Simulation summary

When CeIr3 (R-3m) is calculated with PET-OMat-S (machine-learned potential), the cell volume per atom is 18.1 Å3/atom. When CeIr3 (R-3m) is measured, the volume is 17.65 Å³/atom (diffraction).
We ran r2SCAN-L on Cr$_5$B$_3$ (I4/mcm) (3 GPa) and found that its cell volume per atom is 9.0 Å3/atom. Measurements on Cr5B3 (I4/mcm) at ambient pressure find a volume of 9.91 Å³/atom (diffraction).
When Bi$_2$Sb$_4$SeTe$_8$ (P3m1) is calculated with r2SCAN+D3(BJ), the cell volume per atom is 32.7 Å3/atom.
When Mg$_3$Cu$_2$Hg$_2$P$_4$ (P-3m1) is calculated with PET-OMat-S (machine-learned potential), the cell volume per atom is 18.0 Å3/atom.